Q: What does DFT (PBE) give for Ir2BeSi (space group Fm-3m)?
A: The density is 14.51 g/cm³, the energy above the convex hull of competing phases is -24 meV atom⁻¹, the atomisation energy per atom is 6.38 eV per atom and the density of states at the Fermi energy is 0.30 per eV per atom.

Q: What does DFT (PBE) give for tetragonal CsRh₂SbAs (space group I4mm)?
A: The total magnetic moment per atom is 0.0 μB per atom.

Q: What does r²SCAN+rVV10 give for NaCdPO4 (space group Fdd2)?
A: The average volume per atom is 12 Å³/atom.
In the lab, NaCdPO4 (Pna21) shows a volume of 12.71 Å³/atom (diffraction).

Q: What does r²SCAN+rVV10 give for orthorhombic Cs₂SnCl₄ (space group Aea2)?
A: The total magnetic moment per atom is 0.0 μB per atom.